{"formula": "HfO8Ti3", "sg": "Pm", "xc": "PBEsol", "volume [Å³/atom]": 17}
{"formula": "Au4InPd", "sg": "P-1", "xc": "HSEsol", "density of states within about 0.4 eV of the Fermi level [states/eV per atom]": 0.261}
{"formula": "In2N4ScY", "sg": "P4/mmm", "xc": "PBEsol", "remark": "doubtful: the gap is so narrow that the bands may be crossed or inverted", "computed smallest direct gap [eV]": 0.088}
{"formula": "Li5Pd", "sg": "P-62m", "xc": "HISS+SOC", "computed band gap [eV]": 0.0}
{"formula": "HfSnS4", "sg": "P3m1", "case": "+3% uniaxial strain along [1-100]", "xc": "GLLB-SC", "computed smallest direct gap [eV]": 2.847}
{"formula": "AsGaPTl", "sg": "R3m", "xc": "LAK", "density of states within about 0.2 eV of the Fermi level [states/eV per atom]": 0.022}
{"formula": "Al2S6Sr3", "sg": "I4/mmm", "xc": "vdW-DF-cx", "formation energy [eV/atom]": -1.9}
{"formula": "RbCrSe2", "sg": "R3m", "xc": "PBEsol", "formation energy [eV/atom]": -0.6}
{"formula": "AgAuHf8Rh2", "sg": "I4/mmm", "case": "-3% biaxial strain in the (110) plane", "xc": "HSE06", "volume [Å³/atom]": 19}
{"formula": "La4Se3SPo2", "sg": "Cm", "xc": "PBEsol", "longitudinal speed of sound in a polycrystal [km/s]": 3.460, "transverse speed of sound in a polycrystal [km/s]": 1.743, "elastic Debye temperature [K]": 183.8}
{"formula": "HgPb3Te4", "sg": "Pm", "xc": "TM", "computed smallest direct gap [eV]": 0.973}
{"formula": "CuIrMg4", "sg": "I422", "xc": "r2SCAN+SOC", "formation energy [eV/atom]": -0.3}
{"formula": "Ag2Ba", "sg": "P6/mmm", "xc": "PBEsol", "elastic Debye temperature [K]": 168.1}
{"formula": "Ca2LiNTe", "sg": "P4/mmm", "xc": "revTPSS", "mean electron effective mass [m_e]": 0.26}
{"formula": "AgInO5Zn3", "sg": "P1", "xc": "r2SCAN", "mean electron effective mass [m_e]": 0.12}
{"formula": "MoNi2Ti3", "sg": "P4/mmm", "xc": "r2SCAN", "lattice constant a [Å]": 3.109, "lattice constant c [Å]": 8.790, "density [g/cm³]": 6.977, "mean distance to the nearest neighbour [Å]": 2.621, "mean distance from Mo to its 8 nearest neighbours [Å]": 2.662}
{"formula": "ScGaAlN3", "sg": "P-3m1", "xc": "PBEsol", "volume [Å³/atom]": 10}
{"formula": "Sc2InN3", "sg": "I4/mmm", "case": "+2.25% biaxial strain in the (001) plane", "xc": "PET-MAD-S 1.6 (machine-learned potential)", "volume [Å³/atom]": 12}
{"formula": "CGaW2", "sg": "P6_3/mmc", "xc": "PET-OMat-S (machine-learned potential)", "bulk modulus [GPa]": 197}
{"formula": "In2AlP2N", "sg": "Cm", "xc": "PET-OMat-S (machine-learned potential)", "lowest optical phonon at the zone centre (negative if imaginary) [cm⁻¹]": 80.16, "mean lattice thermal conductivity at 300 K [W/(m K)]": 20.54, "mean lattice thermal conductivity at 300 K with a single isotope of each element [W/(m K)]": 20.60}
{"formula": "NbIr2", "sg": "Cmcm", "xc": "vdW-DF-C09", "density of states within about 0.2 eV of the Fermi level [states/eV per atom]": 0.763}
{"formula": "CaRuSi2", "sg": "P4/mmm", "xc": "HSE06", "formation energy [eV/atom]": -0.4}
{"formula": "CCrFe2Sn", "sg": "P4/mmm", "case": "+1.5% uniaxial strain along [001]", "xc": "r2SCAN+rVV10", "net magnetic moment [μB/atom]": 1.3}
{"formula": "Ca4PoTe3", "sg": "Pm-3m", "xc": "PET-MAD-S 1.6 (machine-learned potential)", "transverse speed of sound in a polycrystal [km/s]": 2.350, "elastic Debye temperature [K]": 241.4}
{"formula": "Bi2Sb2S2TeSe3", "sg": "Cm", "xc": "rVV10", "formation energy [eV/atom]": -0.3}
{"formula": "Nb6NiRh", "sg": "Pm-3", "xc": "HSE06", "Poisson's ratio (Hill average)": 0.315, "longitudinal speed of sound in a polycrystal [km/s]": 6.007, "transverse speed of sound in a polycrystal [km/s]": 3.120, "elastic Debye temperature [K]": 408.6}
{"formula": "VSb2 (vanadium diantimonide)", "sg": "I4/mcm", "xc": "LDA", "lowest optical phonon at the zone centre (negative if imaginary) [cm⁻¹]": 102.3}
{"formula": "La2S3 (dilanthanum trisulfide)", "sg": "C2/m", "xc": "r2SCAN", "elastic Debye temperature [K]": 251.9, "observed": "La2S3 (β (tetragonal)): Debye temperature 320 K (calorimetric, from lattice specific heat at 70 K)"}
{"formula": "Cd3PbS4", "sg": "Cm", "case": "+1% biaxial strain in the (100) plane", "xc": "HSE06", "lattice constant a [Å]": 15.14, "lattice constant b [Å]": 4.301, "lattice constant c [Å]": 7.044, "density [g/cm³]": 5.188, "mean distance to the nearest neighbour [Å]": 2.572, "shortest distance from Cd to its first shell of neighbours [Å]": 2.517}
{"formula": "CV2", "sg": "P-3m1", "xc": "HSE06", "volume [Å³/atom]": 10, "observed": "CV2 (Pbcn): volume 10.99 Å³/atom (diffraction)"}
{"formula": "Ba2O6PbPt2Sr", "sg": "Cm", "xc": "r2SCAN+rVV10", "formation energy [eV/atom]": -1.9}
{"formula": "AlGaTe3", "sg": "R3c", "xc": "PBEsol", "shear modulus (Hill average) [GPa]": 17.46, "Young's modulus (Hill average) [GPa]": 47.48, "elastic constant C11 [GPa]": 87.04, "elastic constant C12 [GPa]": 49.73, "elastic constant C13 [GPa]": 35.62, "elastic constant C33 [GPa]": 92.95}